First-principles data

When silver selenide in Cmce, no. 64 is calculated with SevenNet-0 (machine-learned potential), the bulk elastic modulus is 55 GPa.
We ran MACE-MPA-0 (machine-learned potential) on ZrTa2Ge2Si4 in C2 and found that its bulk elastic modulus is 189 GPa.
We ran MACE-MPA-0 (machine-learned potential) on CoCuGeSi in Pm and found that its bulk elastic modulus is 124 GPa.
When ordered AlTe$_{0.25}$Se$_{0.5}$S$_{0.25}$ in P3m1, no. 156 is calculated with SevenNet-l3i5+D3(BJ) (machine-learned potential), the bulk elastic modulus is 23 GPa.
When Li$_{3}$AuI$_{4}$ in I4/mmm, no. 139 is calculated with PET-MAD-S 1.6 (machine-learned potential), the bulk elastic modulus is 26 GPa.
When SnSi$_{5}$C$_{6}$ in P3m1, no. 156 is calculated with GFN1-xTB (tight binding), the bulk elastic modulus is 201 GPa.
When In$_{5}$GaP$_{6}$ in P31m, no. 157 is calculated with DFT (r2SCAN), the bulk elastic modulus is 71 GPa.
When VMo2N3 in P63/mmc is calculated with SevenNet-0 (machine-learned potential), the bulk elastic modulus is 355 GPa.
We ran SevenNet-0 (machine-learned potential) on RbMnH3 in Pm-3m and found that its bulk elastic modulus is 37 GPa.
When niobium nitride in Fm$\bar{3}$m, no. 225 is calculated with DFT (PBE), the bulk elastic modulus is 308 GPa. When NbN (Fm-3m) is measured, the bulk modulus is 292 GPa (single crystal, from measured single-crystal elastic constants).
When MoWS4 in P-6m2 is calculated with rVV10, the bulk elastic modulus is 59 GPa.
We ran optB88-vdW on rock-salt germanium monosulfide in Fm$\bar{3}$m, no. 225 and found that its bulk elastic modulus is 62 GPa. When GeS (alpha-SnS type, Pnma) is measured, the bulk modulus is 40.7 GPa.
When Ga$_{4}$Al$_{2}$As$_{5}$Sb in Pm, no. 6 is calculated with DFT (PBEsol), the bulk elastic modulus is 65 GPa.
When Hg$_{2}$GeSe$_{4}$ in Aem2, no. 39 is calculated with PET-OMAD-S (machine-learned potential), the bulk elastic modulus is 33 GPa.
We ran PET-MAD-S 1.6 (machine-learned potential) on ordered Hf$_{0.5}$Zr$_{0.25}$Ti$_{0.25}$Si in Pm, no. 6 and found that its bulk elastic modulus is 136 GPa.
When NbTiN$_{2}$ in P3m1, no. 156 is calculated with PET-OMat-S (machine-learned potential), the bulk elastic modulus is 209 GPa.
We ran MACE-MPA-0+D3(BJ) (machine-learned potential) on Ga$_{3}$ScO$_{6}$ in R32, no. 155 and found that its bulk elastic modulus is 196 GPa.
We ran DFT-LDA on magnesium germanium nitride in P3m1, no. 156 and found that its bulk elastic modulus is 138 GPa.
We ran DFT (PBEsol) on half-Heusler lithium zinc arsenide and found that its bulk elastic modulus is 60 GPa.
We ran PBE+D3(BJ) on Hf3S4Se2 in P-3m1 and found that its bulk elastic modulus is 38 GPa.
When C5Si in P-3m1 is calculated with DFT (PBEsol), the bulk elastic modulus is 320 GPa.
We ran SevenNet-0 (machine-learned potential) on TiTaW$_{2}$Mo$_{4}$ in R$\bar{3}$m, no. 166 and found that its bulk elastic modulus is 248 GPa.
When Heusler Co$_{2}$MnSi is calculated with DFT-LDA, the bulk elastic modulus is 263 GPa.
We ran DFT (PBE) on Ti$_{4}$C$_{3}$N in Pm$\bar{3}$m, no. 221 and found that its bulk elastic modulus is 258 GPa.
We ran PET-OMAD-S (machine-learned potential) on Cs$_{2}$AgAlI$_{6}$ in P4/mmm, no. 123 and found that its bulk elastic modulus is 20 GPa.
When ordered InSe$_{0.75}$S$_{0.25}$ in P3m1, no. 156 is calculated with PET-MAD-S 1.6+D3(BJ) (machine-learned potential), the bulk elastic modulus is 30 GPa.
When L12 TiCo$_{3}$ is calculated with DFT (PBEsol), the bulk elastic modulus is 195 GPa.
When Zn$_{7}$S$_{6}$Se in Imm2, no. 44 is calculated with MACE-MPA-0 (machine-learned potential), the bulk elastic modulus is 69 GPa.
When CdSiBi$_{2}$ in P3m1, no. 156 is calculated with PET-MAD-S 1.6 (machine-learned potential), the bulk elastic modulus is 38 GPa.
When Sc$_{3}$TiN$_{4}$ in Pm$\bar{3}$m, no. 221 is calculated with PET-OMAD-S (machine-learned potential), the bulk elastic modulus is 234 GPa.
When ordered AlP$_{0.25}$As$_{0.75}$ in P3m1, no. 156 is calculated with DFT (PBE), the bulk elastic modulus is 71 GPa.
We ran PET-OMat-S (machine-learned potential) on TiVO$_{4}$ in Pc, no. 7 and found that its bulk elastic modulus is 172 GPa.